Simulation summary

AlIr$_{2}$Mg [Fm$\bar{3}$m, no. 225] was studied in DFT-PBEsol (remark: without LO-TO splitting), where its highest-frequency Γ mode without LO–TO splitting equals 368 cm-1. Within DFT-PBEsol, half-Heusler PtSnTi [F$\bar{4}$3m, no. 216] ((001)-plane biaxial strain: +1.5%) (remark: without LO-TO splitting) is found to have a highest-frequency Γ mode without LO–TO splitting of 223 cm-1. Within DFT-PBEsol, AlAs$_{2}$Ga [P3m1, no. 156] (remark: without LO-TO splitting) is found to have a highest-frequency Γ mode without LO–TO splitting of 354 cm-1. AlSSeTl [R3m, no. 160] ((0001)-plane biaxial strain: +2.25%) was studied in DFT-PBEsol (remark: without LO-TO splitting), where its highest-frequency Γ mode without LO–TO splitting equals 344 cm-1. Within DFT (r2SCAN), AsSiW [P4/nmm, no. 129] (remark: without LO-TO splitting) is found to have a highest-frequency Γ mode without LO–TO splitting of 444 cm-1. Hf$_{2}$NbSi$_{4}$V [Pmmm, no. 47] was studied in PET-MAD-S 1.6 (machine-learned potential) (remark: without LO-TO splitting), where its highest-frequency Γ mode without LO–TO splitting equals 377 cm-1. Al$_{4}$AsP$_{2}$Sb [P$\bar{4}$2m, no. 111] (-3.6% uniaxial deformation along [110]) was studied in DFT-PBE (remark: without LO-TO splitting), where its highest-frequency Γ mode without LO–TO splitting equals 401 cm-1. Experimentally, Si0.5Ge0.5 (diamond-type random alloy, Fd-3m) has a highest zone-centre phonon of 490 cm⁻¹ (film, 300 K, Raman scattering). GeSi [R$\bar{3}$m, no. 166] ((0001)-plane biaxial strain: +0.5%) was studied in GFN1-xTB (tight binding) (remark: without LO-TO splitting), where its highest-frequency Γ mode without LO–TO splitting equals 389 cm-1. Within PBE+D3(BJ), HfAsI [P3m1] (-2% biaxial strain in the (0001) plane) (remark: without LO-TO splitting) is found to have a highest-frequency Γ mode without LO–TO splitting of 224 cm-1. Al3SbAs2 [P3m1] was studied in PET-OMAD-S+D3(BJ) (machine-learned potential) (remark: without LO-TO splitting), where its highest-frequency Γ mode without LO–TO splitting equals 377 cm-1. In experiments on CdTe (F-43m), the highest zone-centre phonon is 141 cm⁻¹ (Raman scattering). Within Stillinger-Weber (force field), wurtzite CdTe [P6$_{3}$mc, no. 186] (remark: without LO-TO splitting) is found to have a highest-frequency Γ mode without LO–TO splitting of 204 cm-1. Within PET-OMAD-S (machine-learned potential), Au3In2Sn [C2/m] (remark: without LO-TO splitting) is found to have a highest-frequency Γ mode without LO–TO splitting of 159 cm-1. GaInO$_{3}$ [R3c, no. 161] (+1.5% uniaxial deformation along [0001]) was studied in DFT-PBEsol (remark: without LO-TO splitting), where its highest-frequency Γ mode without LO–TO splitting equals 625 cm-1. Within SevenNet-l3i5+D3(BJ) (machine-learned potential), Pb3ZrTi2O9 [Pm] (remark: without LO-TO splitting) is found to have a highest-frequency Γ mode without LO–TO splitting of 796 cm-1. Within PET-OMAD-S (machine-learned potential), IrSi$_{2}$ [Fm$\bar{3}$m, no. 225] (-2.4% uniaxial deformation along [001]) (remark: without LO-TO splitting) is found to have a highest-frequency Γ mode without LO–TO splitting of 319 cm-1. Measurements on MoSSe (Janus 2H-type monolayer, P3m1) find a highest zone-centre phonon of 441 cm⁻¹ (monolayer, 298 K, Raman). Within PBE+D3(BJ), 3R-MoSSe [R3m] (-1% biaxial strain in the (0001) plane) (remark: without LO-TO splitting) is found to have a highest-frequency Γ mode without LO–TO splitting of 441 cm-1.